Calculated properties

DFT-HSE06 run on HfTa2C3 [Immm] (remark: without LO-TO splitting) finished: highest phonon wavenumber at q = 0 (without LO–TO splitting) = 670 cm-1
optB88-vdW run on Pt2CuAl2 [No. 156], same cell size and shape as Ni2CuAl2 finished: density of states within about 0.2 eV of the Fermi energy = 0.395 states/eV per atom
PET-OMAD-S+D3(BJ) (machine-learned potential) run on cubic RbMgCl3, under biaxial strain of +0.5% in the (110) plane finished: cell volume per atom = 23.8 Å^3/atom; vs expt.: unstrained RbMgCl3 (P63/mmc): volume 25.54 Å³/atom (diffraction)
DFT-PBEsol run on SrGa2O4 [No. 5], same cell size and shape as SrAl2O4 (remark: without LO-TO splitting) finished: highest phonon wavenumber at q = 0 (without LO–TO splitting) = 775 cm-1
DFT-r2SCAN run on CsScSSe [No. 160] (remark: without LO-TO splitting) finished: highest phonon wavenumber at q = 0 (without LO–TO splitting) = 305 cm-1
DFT (LDA) run on GeBi2SeTe3 [No. 160] finished: cell volume per atom = 29.4 Å^3/atom
DFT-r2SCAN run on Rb2ThAu2S4 [No. 12] finished: mean distance between the S site and its first-shell neighbors = 2.483 Å
DFT-PBEsol run on vacancy-ordered double perovskite Rb2TeBr6 [No. 225] finished: theoretical direct band gap = 2.132 eV
DFT-r2SCAN run on MgMoCu2 [No. 123] finished: product of resistivity and electron mean free path in the ab plane = 8.133 10⁻¹⁶ Ω m², ρ × λ parallel to the c axis = 20.61 10⁻¹⁶ Ω m²
BLYP run on Ge3SeTe2 [No. 71] (remark: doubtful: it includes the strain energy of another functional's geometry) finished: formation enthalpy = -0.01 eV per atom
DFT-HSE06 run on Ba2SnGeO6 [No. 4] finished: theoretical direct band gap = 4.494 eV
DFT-PBEsol run on YGaH6 [R-3m], +2% biaxial strain in the (0001) plane, other dimensions held finished: density of states within about 0.2 eV of the Fermi energy = 0.106 states/eV per atom, elastic strain energy = 3.703 meV/atom, average in-plane normal stress (+ tensile, − compressive) = 3.534 GPa
PET-OMat-S (machine-learned potential) run on Cd2Mg3ZnTe6 [P1] finished: cell volume per atom = 34.2 Å^3/atom
GLLB-SC run on NaSrInF6 [No. 149], under an applied pressure of 2.5 GPa finished: theoretical band gap = 10.18 eV
AM05 run on PbGe7 [P3m1] finished: density of states within about 0.2 eV of the Fermi energy = 0.146 states/eV per atom
TPSS run on Pb3SnO6 [R-3] (remark: doubtful: it includes the strain energy of another functional's geometry) finished: formation enthalpy = -1.19 eV per atom
HISS run on Zr2VC3 [No. 139] finished: theoretical band gap = 0.00 eV
r²SCAN+rVV10 run on CoSnF6 [No. 148] finished: cell volume per atom = 12.7 Å^3/atom; vs expt.: volume 13.65 Å³/atom (diffraction)
r²SCAN+D3(BJ)-ATM run on Hf2TiO6 [No. 12] (remark: doubtful: it includes the strain energy of another functional's geometry) finished: mixing energy relative to HfO2 and TiO2 in the C2/m structure = 11.74 meV/atom
DFT-PBEsol run on LaZr3 [No. 123] finished: formation enthalpy = 0.10 eV per atom
DFT-r2SCAN run on Hf3Sc5In [Imm2] finished: formation enthalpy = -0.04 eV per atom
MN15 run on Mg2Cd3S5 [R3m], -0.75% biaxial strain in the (0001) plane finished: theoretical direct band gap = 4.030 eV
AM05 run on HfTiN2O [No. 107] finished: cell volume per atom = 15.5 Å^3/atom
PET-OMAD-S (machine-learned potential) run on Mg2Ge [No. 189] finished: cell volume per atom = 19.8 Å^3/atom